Computed values

ordered GeS₀.₅Se₀.₅ (space group P2₁/m), +0.75% axial strain in the [010] direction by rev-vdW-DF2 → computed smallest direct gap 1.077 eV; vs experimental value: unstrained GeS0.5Se0.5 (alloy, Pnma): smallest direct gap 1.38 eV (polarised absorption and photoreflectance)